tetragonal CoRuSc4 [P4/mmm], +1.5% biaxial strain in the (001) plane; PBEsol; calculated bandgap energy: 0.0 eV
monoclinic ZrHf3C2 [C2/m]; PBEsol; calculated bandgap energy: 0.0 eV
tetragonal V2NbZrN4 [P4/mmm]; HLE17; calculated bandgap energy: 0.0 eV
chalcopyrite MgSiAs2; TASK; calculated bandgap energy: 2.1 eV [observed: band gap 1.83 eV]
triclinic In4Ag4Se5S3 [P1], +1% biaxial strain in the (001) plane; sX-LDA; calculated bandgap energy: 1.1 eV
tetragonal SnMnLi2Se4 [I-4], +3% biaxial strain in the (110) plane; r²SCAN; calculated bandgap energy: 1.7 eV [observed: unstrained SnMnLi2Se4 (orthorhombic): band gap 2.03 eV]
CH4N2Se [P-421m], +2% biaxial strain in the (001) plane; DD-r²SCANH; calculated bandgap energy: 6.4 eV
tetragonal Ag8Ge [I4/mmm], on the lattice of Pd8Ge; HSE06; calculated bandgap energy: 0.0 eV
MgScSi6 [P4/mmm], on the lattice of MgScGa6; HSE06; calculated bandgap energy: 0.0 eV
hexagonal InGaO3 [P63/mmc], +2.25% shear strain between [11-20] and [0001]; HSE06 (remark: doubtful: the result may have an error that comes from the set-up or the analysis); calculated bandgap energy: 3.3 eV [observed: unstrained InGaO3 (β-Ga2O3 type, C2/m): band gap 3.3 eV (approximate)]
orthorhombic CTe2 [Cmce]; HSEsol; calculated bandgap energy: 0.8 eV
MgLa2Te4 [R-3m]; HSE06+D3(BJ); calculated bandgap energy: 1.9 eV